* LaBrI2 in P21/m: HSE06 hybrid DFT lattice constant a 8.328 Å, unit-cell edge length b 4.617 Å, lattice parameter c 8.586 Å, volumetric mass density 5.292 g/cm3, mean NN distance 3.197 Å, cell angle beta (conventional cell) 116.0 °
* monoclinic Ca2Au3Sn2 in C2/m: r2SCAN meta-GGA lattice constant a 8.318 Å, unit-cell edge length b 4.803 Å, lattice parameter c 16.28 Å
* rhombohedral Y8As4P3S in R-3m, carbon replacing phosphorus (CP), 1 in every 6 substituted: r2SCAN meta-GGA lattice constant a 8.064 Å, lattice parameter c 19.77 Å, ⟨d_NN⟩ (dopant site, 6-fold coordination) 2.654 Å, lattice volume change on a per-atom basis -1.629 %
* tetragonal Mg2SeTe in P4/mmm, arsenic replacing tellurium (AsTe), 1 in every 8 substituted: r2SCAN meta-GGA lattice constant a 4.035 Å, lattice parameter c 5.685 Å, ⟨d_NN⟩ (dopant site, 6-fold coordination) 2.680 Å, lattice volume change on a per-atom basis -1.648 %
* monoclinic MgCd3S3Se in Cm: HSE06 hybrid DFT lattice constant a 13.85 Å, unit-cell edge length b 4.170 Å, lattice parameter c 7.207 Å, volumetric mass density 4.350 g/cm3, mean NN distance 2.520 Å, cell angle beta (conventional cell) 100.1 °
* monoclinic Y2Sc3InN6 in Pm, gallium replacing scandium (GaSc) (site 1 of 3), 1 in every 6 substituted: r2SCAN meta-GGA lattice constant a 4.730 Å, unit-cell edge length b 4.654 Å, lattice parameter c 7.303 Å, ⟨d_NN⟩ (dopant site, 6-fold coordination) 2.344 Å, lattice volume change on a per-atom basis -0.485 %
* trigonal Y3CuAl3Si2 in P31m, tin replacing aluminum (SnAl), 1 in every 9 substituted: r2SCAN meta-GGA lattice constant a 6.976 Å, lattice parameter c 4.166 Å, ⟨d_NN⟩ (dopant site, 6-fold coordination) 2.856 Å, lattice volume change on a per-atom basis 1.455 %
* orthorhombic Ba2MgAs2 in Cmc2_1, cesium replacing barium (CsBa) (7-fold site), 1 in every 12 substituted: r2SCAN meta-GGA lattice constant a 4.571 Å, unit-cell edge length b 17.31 Å, lattice parameter c 8.364 Å, ⟨d_NN⟩ (dopant site, 7-fold coordination) 3.521 Å, lattice volume change on a per-atom basis 1.000 %
* L11 PdAg in R-3m, In substituting for Pd, 1 in 16: r2SCAN meta-GGA lattice constant a 2.831 Å, lattice parameter c 13.93 Å, ⟨d_NN⟩ (dopant site, 12-fold coordination) 2.858 Å, lattice volume change on a per-atom basis 0.983 %
* orthorhombic Cd4STe3 in Pmm2: r2SCAN meta-GGA lattice constant a 4.518 Å, unit-cell edge length b 9.064 Å, lattice parameter c 6.348 Å
* fergusonite LaNbO4 in C2/c: r2SCAN meta-GGA lattice constant a 7.395 Å, unit-cell edge length b 11.56 Å, lattice parameter c 5.237 Å [measured: a = 7.358, b = 11.538, c = 5.213 Å (single crystal, single-crystal X-ray diffraction, on the paper's own axes)]
* rhombohedral Sc8C3NS3 in R-3m: r2SCAN meta-GGA lattice constant a 6.803 Å, lattice parameter c 17.55 Å
* tetragonal Y2MnIr4Si3 in P-4m2: r2SCAN meta-GGA (remark: not the ground state) lattice constant a 4.064 Å, lattice parameter c 10.19 Å
* tetragonal Mn3Ge in I4/mmm: GGA-PBEsol lattice constant a 3.673 Å, lattice parameter c 6.978 Å [measured: a = 3.816 Å (D0_22, composition Mn3.4Ge, fct subcell)]
* triclinic SrAg2GeS3Se in P1, arsenic replacing sulfur (AsS) (site 3 of 3), 1 in every 12 substituted: r2SCAN meta-GGA lattice constant a 6.198 Å, unit-cell edge length b 6.255 Å, lattice parameter c 6.291 Å, ⟨d_NN⟩ (dopant site, 3-fold coordination) 2.481 Å, lattice volume change on a per-atom basis 0.046 %
* Zn4S3Te in P-4m2: GGA-PBEsol lattice constant a 3.928 Å, lattice parameter c 10.99 Å
* NbW2Mo in Immm: r2SCAN meta-GGA lattice constant a 3.188 Å, unit-cell edge length b 4.500 Å, lattice parameter c 9.075 Å, volumetric mass density 14.20 g/cm3, mean NN distance 2.750 Å, min. internuclear distance 2.748 Å
* 2H delafossite copper aluminum oxide, zirconium replacing copper (ZrCu), 1 in every 8 substituted: r2SCAN meta-GGA lattice constant a 2.846 Å, lattice parameter c 11.58 Å, ⟨d_NN⟩ (dopant site, 2-fold coordination) 2.046 Å, lattice volume change on a per-atom basis 2.631 %
* MoSSe in R3m: HSE06+D3 lattice constant a 3.199 Å, lattice parameter c 38.33 Å, volumetric mass density 6.070 g/cm3, mean NN distance 2.426 Å, mean layer spacing 6.388 Å
* trigonal Pt2AuAg3 in P-3m1, indium replacing silver (InAg), 1 in every 18 substituted: r2SCAN meta-GGA lattice constant a 5.673 Å, lattice parameter c 7.108 Å, ⟨d_NN⟩ (dopant site, 12-fold coordination) 2.874 Å, lattice volume change on a per-atom basis 0.592 %
* Pt4Zn3Ga in Fmmm: r2SCAN meta-GGA lattice constant a 5.684 Å, unit-cell edge length b 5.687 Å, lattice parameter c 14.13 Å, volumetric mass density 15.21 g/cm3, mean NN distance 2.666 Å, average distance between Zn and its 12 nearest neighbours 2.735 Å
* indium arsenide, sulfur replacing arsenic (SAs), 1 in every 16 substituted: r2SCAN meta-GGA lattice constant a 6.120 Å, ⟨d_NN⟩ (dopant site, 4-fold coordination) 2.677 Å, lattice volume change on a per-atom basis 0.646 %
* triclinic Ba5SrZn6Ga2 in P1, intermediate defect pair: r2SCAN meta-GGA lattice constant a 6.169 Å, unit-cell edge length b 9.450 Å, lattice parameter c 15.18 Å, minimum distance between the two strontium atoms 4.681 Å
* TiCr2 in Fd-3m, Mo substituting for Ti, 1 in 8: r2SCAN meta-GGA lattice constant a 6.814 Å, ⟨d_NN⟩ (dopant site, 16-fold coordination) 2.856 Å, lattice volume change on a per-atom basis -0.391 %
* trigonal Pb3Hf2TiO9 in P3m1: r2SCAN meta-GGA lattice constant a 5.745 Å, lattice parameter c 7.131 Å
* orthorhombic MgAg2GaF7 in Imma, bromine replacing fluorine (BrF) (next to 1 Ga), 1 in every 28 substituted: HSE06 hybrid DFT lattice constant a 7.341 Å, unit-cell edge length b 10.38 Å, lattice parameter c 7.911 Å, average distance from the dopant site to its nearest neighbor 2.518 Å, lattice volume change on a per-atom basis 3.206 %
* monoclinic GaSi3C3N in Pm, zinc replacing gallium (ZnGa), 1 in every 4 substituted: r2SCAN meta-GGA lattice constant a 5.068 Å, unit-cell edge length b 3.099 Å, lattice parameter c 5.375 Å, ⟨d_NN⟩ (dopant site, 4-fold coordination) 2.052 Å, lattice volume change on a per-atom basis 0.340 %
* CdZn2SeTe2 in C222, As substituting for Se, 1 in 4: r2SCAN meta-GGA lattice constant a 4.254 Å, unit-cell edge length b 7.441 Å, lattice parameter c 9.745 Å, ⟨d_NN⟩ (dopant site, 4-fold coordination) 2.480 Å, lattice volume change on a per-atom basis -0.415 %
* monoclinic Ba2ZnO3 in C2/c, phosphorus replacing oxygen (PO) (site 3 of 4), 1 in every 12 substituted: HSE06 hybrid DFT lattice constant a 6.067 Å, unit-cell edge length b 11.60 Å, lattice parameter c 12.70 Å, average distance from the dopant site to its nearest neighbor 2.310 Å, lattice volume change on a per-atom basis 6.344 %
* trigonal InGa7Te4S4 in P3m1, arsenic replacing tellurium (AsTe) (site 2 of 4), 1 in every 12 substituted: r²SCAN+D3(BJ) lattice constant a 3.858 Å, lattice parameter c 32.40 Å, ⟨d_NN⟩ (dopant site, 3-fold coordination) 2.388 Å, lattice volume change on a per-atom basis -1.371 %
* rhombohedral MgLa2SiO6 in R-3, antimony replacing silicon (SbSi), 1 in every 4 substituted: r2SCAN meta-GGA lattice constant a 5.468 Å, lattice parameter c 13.32 Å, ⟨d_NN⟩ (dopant site, 6-fold coordination) 1.945 Å, lattice volume change on a per-atom basis 3.920 %
* tetragonal MgHf2Zr in P4mm, zinc replacing magnesium (ZnMg), 1 in every 9 substituted: r2SCAN meta-GGA (remark: doubtful: the k-mesh, or the interpolation on it, may be too coarse) lattice constant a 3.130 Å, lattice parameter c 9.103 Å, ⟨d_NN⟩ (dopant site, 12-fold coordination) 3.157 Å